Benchmark for EuIBr (Pnma)

Volume
- calculated, r²SCAN+rVV10: 31.92 Å³/atom
- calculated, PBE+U: 33.91 Å³/atom
- calculated, DFT (PBE): 33.26 Å³/atom
- measured: 32.41 Å³/atom (293 K, diffraction)